DFT results

At the r2SCAN+SOC level, P on a lattice site (site 2 of 2) in R8 Ge (1 in 32) shows a density of states within about 0.4 eV of the Fermi energy of 0.166 states/eV per atom.

According to GGA-PBEsol, BaPCl in Cc has a ΔH$_f$ of -1.1 eV per atom.

At the r2SCAN+D3(BJ) level, an ultrathin sheet of monoclinic Ga4TeSeS2 in Cm (2 layers) (remark: doubtful) shows an electron affinity χ of 4.3 eV.

At the HSE06@PBE level, an ultrathin sheet of Bi$_3$SbTe$_6$ in Pm (2 layers) shows an electron affinity χ of 4.2 eV.

At the r2SCAN meta-GGA level, GaB$_3$As$_4$ in P$\bar{4}$3m shows a volume of 16 Å³ per atom.

According to GGA-PBEsol, SrB$_6$ in Pm$\bar{3}$m has a volume of 10 Å³ per atom.

At the r2SCAN meta-GGA level, ZrN (10$\bar{1}$0) in P6$_3$/mmc (8.2 Å film) shows a work function φ of 4.0 eV. Measurements on ZrN (Fm-3m) find a work function of 3.9 eV.

According to GFN1-xTB (tight binding), ordered Bi$_4$Te$_{2.5}$Se$_{0.5}$ in P2/m has a v$_t$ (polycrystal) of 1.823 km/s and a Debye temperature from elastic constants of 194.0 K.

According to GGA-PBE, the (001) surface of InBi in P4/nmm (5.0 Å film) has a mean distance to the closest neighbouring atom of 3.116 angstrom, a slab thickness d between the centres of the outermost atoms of 3.749 angstrom and a separation of the closest pair of atoms of 3.116 angstrom.

At the SevenNet-l3i5 (machine-learned potential) level, a neutral Si monovacancy (site 2 of 4) in TaSi$_4$C$_5$ in P3m1 (40-atom cell, from the pure elements) shows a defect formation enthalpy ΔH$_f$ of 5.8 eV.

At the PBE+D3(BJ) level, an ultrathin sheet of VNbAs$_2$Br$_2$ in Cm (2 layers) shows a density of states within about 0.2 eV of the Fermi energy of 0.688 states/eV per atom, a DOS spin polarization near E$_F$ of -26.47 % and a largest atomic spin magnetic moment of 1.066 μ_B.

According to GGA-PBEsol, Li2Ag5 in C2/m has a density of states within about 0.2 eV of the Fermi energy of 0.293 states/eV per atom.

At the PET-OMat-S (machine-learned potential) level, Fe$_4$Ni (110) in I4/m (4.5 Å film) shows a surface energy σ of 2.6 J m⁻².

According to HSE06@PBE, SiO$_2$ (110) in I$\bar{4}$ (12.5 Å film) has a calculated direct band gap of 5.573 eV. Measurements on bulk SiO2 (P42/mnm) find an optical gap of 8.75 eV (single crystal, 290 K, optical absorption threshold).

According to GGA-PBE, AuIn$_2$Sn$_2$ (001) in C2/m (6.4 Å film) has a mean distance to the closest neighbouring atom of 2.966 angstrom, a slab thickness d between the centres of the outermost atoms of 4.156 angstrom and a separation of the closest pair of atoms of 2.955 angstrom.

At the r2SCAN meta-GGA level, NiAs-type NiTe (11$\bar{2}$0) (4.0 Å film) shows a work function φ of 4.4 eV.

According to GGA-PBEsol, monoclinic KO$_3$Cl (010) (8.4 Å film) has an electron affinity χ of 1.6 eV.

According to r2SCAN meta-GGA, Zr-site Pb in ordered Hf$_{0.5}$Zr$_{0.5}$N in P4/mmm (under +1% of biaxial strain in the (001) plane, 6.25% Pb) has a density of states within about 0.4 eV of the Fermi energy of 0.315 states/eV per atom.

At the HSE03 level, an ultrathin sheet of 3R-WS$_2$ in R3m (1 layer) shows an electron affinity χ of 3.7 eV.

At the r2SCAN+rVV10 level, a neutral Ge-on-Bi antisite defect (site 1 of 2) in GeBi$_4$Te$_7$ in P$\bar{3}$m1 (36-atom cell) shows an average outward breathing displacement of the defect's nearest neighbours of -0.120 angstrom and a maximum host-atom displacement Δr$_{max}$ of 0.181 angstrom.

According to GGA-PBE, GeSn3Si2N8 in C2 has a calculated largest energy gap near the Fermi level of 1.087 eV and a calculated electronic gap between occupied and empty levels of 1.087 eV.

At the PBEsol+D3(BJ) level, ordered Cd$_{0.8}$Hg$_{0.2}$S (11$\bar{2}$0) in R3m (6.2 Å film) shows an ionization potential of 5.7 eV.

According to HSE06 hybrid DFT, a neutral N interstitial in In$_3$GaAl$_2$N$_6$ in P1 (24-atom cell) has a calculated largest energy gap near the Fermi level of 1.613 eV, a calculated electronic gap between occupied and empty levels of 1.613 eV, a net spin magnetic moment per cell of 0.999 μ_B and a largest atomic spin magnetic moment of 0.403 μ_B.

At the HSE06@PBE level, Be4TeO7 in F-43m (remark: doubtful) shows a calculated largest energy gap near the Fermi level of 3.050 eV.

According to WC, hcp Mg in P63/mmc has a density of states within about 0.4 eV of the Fermi energy of 0.394 states/eV per atom.

According to GGA-PBE, a film, in (10$\bar{1}$1) orientation, of In (about 12 Å thick) has a work function φ of 3.7 eV.

According to vdW-DF, MnZn$_3$ (0001) in P6$_3$/mmc (6.5 Å film) has a largest atomic spin magnetic moment of 3.914 μ_B.

At the GGA-PBE level, TaSiAs in P4/nmm shows a density of states within about 0.2 eV of the Fermi energy of 0.253 states/eV per atom.

At the GGA-PBEsol level, a neutral Co vacancy (site 2 of 2) in LiCo3O6 in C2/m (30-atom cell) shows a net spin magnetic moment per cell of 9 μ_B and a largest atomic spin magnetic moment of 0.798 μ_B.

According to PBE+D3(BJ), an ultrathin sheet of SnCuO$_2$ in P4mm (1 layer) has a ΔH$_f$ of -0.7 eV per atom.

According to PBE+D3(BJ), an ultrathin sheet of MgSn$_5$O$_6$ in Pmm2 (1 layer) has a calculated VBM–CBM gap of 2.7 eV.

At the HSE06@PBE level, the (11-20) surface of Cd2ZnSeTe2 in P3m1 (6.6 Å film) shows an electron affinity χ of 3.6 eV.